Compound & Symmetry & System & Method & Remark & ΔE_f [eV/atom] & measured \\
\hline
ordered Ga0.375Al0.625N & P3m1 & P3m1 order with 12% unlike pairs & DFT (r2SCAN) & doubtful: it includes the strain energy of another functional's geometry & -1.3 & - \\
Cs2AgBiI6 & P4/mmm & - & DFT (r2SCAN) & - & -1.1 & - \\
La2O3 & P6/mmm & started as P-62m & DFT-PBE & - & -3.2 & La2O3 (P-3m1): formation enthalpy = -1792 kJ/mol, or -3.714 eV/atom (powder, 298.15 K, assessed combustion and solution calorimetry) \\
AgCr3O2F6 & P21/c & - & PBE+U & - & -2.5 & - \\
Rb3K3Ag2O2 & Pmmm & - & DFT (r2SCAN) & doubtful: it includes the strain energy of another functional's geometry & -0.6 & - \\
Gd2Au2GaSb & P-6m2 & - & DFT-PBEsol & - & -0.8 & - \\
NbAsO5 & P4/nmm & - & DFT-PBEsol & - & -2.0 & - \\
Y2Sc3GaN6 & C2/m & - & DFT (r2SCAN) & - & -1.7 & - \\
NiMn & P-6m2 & - & rev-vdW-DF2 & not the ground state; doubtful & 0.0 & - \\
HfSnPt2S8 & C2/m & - & PET-OMat-S (machine-learned potential) & - & -0.6 & - \\
CoNiF4 & Cmmm & - & DFT-PBE & doubtful: the run may have ended in a false, metastable or unconverged electronic or spin state & -1.7 & - \\
Cd4Zn4S7Se & P3m1 & - & optB88-vdW & doubtful: it includes the strain energy of another functional's geometry & -0.8 & - \\
NaBiO2 & R-3m & - & MACE-MPA-0 (machine-learned potential) & - & -1.5 & - \\
NbWCr2N2 & P4mm & - & DFT (r2SCAN) & doubtful: it includes the strain energy of another functional's geometry & -0.5 & - \\
Zn4SSeTe2 & Cm & - & PET-OMat-S (machine-learned potential) & - & -0.6 & - \\
Pb4SnS3Te2 & I4mm & - & SCAN & doubtful: it includes the strain energy of another functional's geometry & -0.4 & - \\
SnGe3Se3Te & Pm & - & DFT (LDA) & doubtful: it includes the strain energy of another functional's geometry & -0.2 & - \\
In2GaAlS6 & Cm & - & DFT-PBEsol & - & -0.7 & - \\
LiRu2Tl & I4/mmm & - & SevenNet-l3i5 (machine-learned potential) & - & 0.4 & - \\
NbMo2CrN4 & P-3m1 & - & DFT (LDA) & - & -1.0 & - \\
Dy2NiAl7 & I41md & - & DFT-PBE & - & -0.4 & - \\
InBNP & P-6m2 & - & rVV10 & - & 0.4 & - \\
Cs2CuPBr6 & P4/mmm & - & WC & doubtful: it includes the strain energy of another functional's geometry & -1.1 & - \\
NaAgF2 & P4/mmm & - & BLYP & - & -2.1 & - \\